DFT results

Formula; Space group; Case; experiment; Functional; Remark; Result
PtNiSTe; R3m, no. 160; -; -; r2SCAN+rVV10; -; "electronic density of states near the Fermi level (within about 0.2 eV) 0.659 states/eV per atom; Fermi velocity averaged over the Fermi surface 4.757 10⁵ m/s"
CrMoN2; P63/mmc; -; -; LDA (VWN); -; theoretical band gap 0.00 eV
Ge2Y2Te5; P-3m1, no. 164; -; -; r2SCAN; doubtful: it includes the strain energy of another functional's geometry; E_f -0.87 eV atom⁻¹
MgZnSiGeO6; R3, no. 146; +1% uniaxial strain along [0001], other dimensions held; -; PET-OMat-S (machine-learned potential); -; "strain energy 0.834 meV atom⁻¹; uniaxial stress σ (positive in tension) 2.719 GPa"
wurtzite AlN; P6_3mc, no. 186; +2% biaxial strain in the (0001) plane; unstrained AlN (P63mc): volume 10.43 Å³/atom (diffraction); PBEsol; -; volume 10.7 Å³/atom
PbHgSeTe; P6_3mc, no. 186; +0.8% biaxial strain in the (0001) plane; -; PET-OMAD-S+D3(BJ) (machine-learned potential); -; "strain energy 0.701 meV atom⁻¹; average in-plane normal stress (+ tensile, − compressive) 0.435 GPa"
Ge2InGaTe5; P3m1; at 1 GPa; -; rVV10; -; DOS at the Fermi level 0.385 states/eV per atom
zinc-blende MgO; -; -; -; LDA; -; E − E_rocksalt 175.1 meV atom⁻¹